rev-vdW-DF2 gives a 2D form of MoWTe₄ (space group Pmma) (3L) an energy of cleavage of 0.38 J/m².
DFT-PBE predicts that GaAlN₂ (space group Cm) has a crystal density of 4.624 g/cm3, a nearest-neighbor distance averaged over all atoms of 1.919 Å, a lattice parameter a of 11.65 Å, a unit-cell parameter b of 3.174 Å, a cell parameter along the c axis of 5.491 Å and an angle between the a and c axes of the conventional cell of 118.1 deg.
DFT-PBE gives MoP4 (space group C2/c) (remark: doubtful: it includes the strain energy of another functional's geometry) a formation energy from the elements of -0.35 eV/atom.
DFT-PBEsol predicts that the (11-20) surface plane of Al₂AsSb (space group P3m1) (6.3 Å thick layer) has a surface energy per unit area of 0.62 J/m².
DFT-PBE predicts that a Ga substitutional on Zn (next to 2 Ge, 4 Ti and 6 Zn) in Ti₂Zn₃Ge₃ (space group C2/m) (11.1% Ga doping) has a DOS within ~0.4 eV of E_F of 0.390 states/eV per atom.
MS2 gives WGeSi (space group I4mm) a DOS within ~0.4 eV of E_F of 0.200 states/eV per atom.
PBE+D3(BJ) gives the (11-20) surface plane of Ga₂NP (space group R3m) (7.0 Å thick layer) a calculated energy band gap of 1.04 eV.
DFT-PBE gives a Pb substitutional on Na in NaAu₂ (space group Fd-3m) (1 out of 8) an energy of substitution of 1.07 eV.
DFT-PBE gives a (001)-cut slab of GaCo₂As (slab thickness of about 9 Å, indexed in the ordered cell, Co atoms nearest the surface replaced with Pt) (remark: doubtful) a nearest-neighbor distance averaged over all atoms of 2.389 Å, a thickness excluding van der Waals radii of 8.118 Å and a substituent–host NN distance in the slab of 2.447 Å.
PET-OMat-S (machine-learned potential) gives a Ga substitutional on Al (site 2 of 5) in Al₁₀MoW (space group P312) (1 out of 30) an energy of substitution of 0.46 eV.
PW91 gives In₄PSb₂As (space group Pm) (remark: doubtful: it includes the strain energy of another functional's geometry) a formation energy from the elements of -0.16 eV/atom.
DFT-PBEsol gives the (100) surface of Si3C2Ge (space group I-4m2) (9.8 Å film) a DOS within ~0.2 eV of E_F of 0.127 states/eV per atom.
PBE+D3(BJ) predicts that a neutral S antisite on the Te site (3-fold site) in Bi₄S₃Te₃ (space group P-1) (30-atom simulation cell) has an average outward movement of the atoms coordinating the defect site of -0.075 Å and a max. displacement of host atoms of 0.136 Å.
DFT-r2SCAN gives a neutral Li interstitial in CuPt-ordered Ga2AsSb (space group R3m) (52-atom cell) a max. displacement of host atoms of 0.126 Å.
As measured, MgGeO3 (R-3) has a bulk modulus of 180 GPa (single crystal, high-pressure single-crystal X-ray diffraction). DFT-PBEsol predicts that MgGeO₃ (space group C2/m) has an incompressibility of 127 GPa.
Experimentally, SnSe (orthorhombic (GeS-type, Pnma)) has an ionisation energy of 4.92 eV ((100) face, XPS secondary cut-off). DFT (LDA) gives a 2D form of alpha-SnSe (space group Pnma) (3L) an E_vac − E_VBM of 4.61 eV.
PBE+D3(BJ) predicts that Mo₃SeS₅ (space group Cm) (remark: doubtful) has an electron band mass of 0.90 m_0.
optB88-vdW gives a neutral Co antisite on the Al site in Al₂CoCu (space group P4/mmm) (32-site supercell, all Δμ = 0 relative to the elemental phases) (remark: doubtful: it includes the strain energy of another functional's geometry) a formation energy of 0.97 eV.
DFT-PBEsol predicts that a neutral W vacancy defect (next to 3 S and 3 Se) in W₂SSe₃ (space group P3m1) (24-atom simulation cell) has a calculated energy separation between the highest filled and lowest empty states of 0.000 eV.
Experimentally, AlYO3 (perovskite, Pnma) has a formation enthalpy of -1813.4 kJ/mol (298 K). SevenNet-l3i5 (machine-learned potential) gives AlYO₃ (space group R-3c) a formation energy from the elements of -3.28 eV/atom.
DFT-PBE predicts that a neutral La interstitial in La₅Sb₃ (space group P6₃/mcm) (32-site supercell, μ_Sb at the Sb-rich limit) has a formation energy of 2.95 eV.
DFT (LDA) predicts that the (11-20) surface of SnGe2S3 (space group P3m1) (3.8 Å film) (remark: doubtful: it includes the strain energy of another functional's geometry) has a surface energy per unit area of 0.32 J/m².
PBE+D3(BJ) predicts that a 2D form of SnGeSe₄ (space group P2/m) (1-layer) has a formation energy from the elements of -0.16 eV/atom.
vdW-DF-C09 gives the (110) surface plane of rock-salt KH (7.9 Å thick layer) a surface energy per unit area of 0.44 J/m².
DFT-PBE predicts that AlInSb₂ (space group C2) has a volume per atom of 33.2 Å3/atom.
DFT-PBE gives Ga₄In₄As₃P₅ (space group Amm2) an electron band mass of 0.03 m_0.
In experiments on Li2O (Fm-3m), the band gap is 8.0 eV (single crystal). HSE06@PBE gives Li2O (space group Fm-3m) a calculated energy band gap of 6.61 eV.
SevenNet-0 (machine-learned potential) predicts that a neutral F vacancy in Y3Si2F (space group P-4m2) (24-atom cell, from the pure elements) has a formation energy of 4.88 eV.
r²SCAN+D4 gives a neutral Te vacancy defect (site 5 of 6) in InSb₃Te₆ (space group Cm) (30-atom simulation cell) a DOS within ~0.4 eV of E_F of 0.228 states/eV per atom.
Experiment gives Ni (Fm-3m) a mean surface energy of 2.28 J/m² (solid-vapor surface). DFT-PBE gives the (110) surface plane of Ni (11.2 Å thick layer) a surface energy per unit area of 2.30 J/m².
optB86b-vdW gives Ta₄C₅ (space group I4/m) a calculated energy band gap of 0.00 eV.
vdW-DF gives a C substitutional on N in CrN (space group I4/mmm) (1 out of 16) a net magnetic moment of the simulation cell (spin only) of 2.687 μ_B and a maximum spin magnetic moment on a single atom of 2.207 μ_B.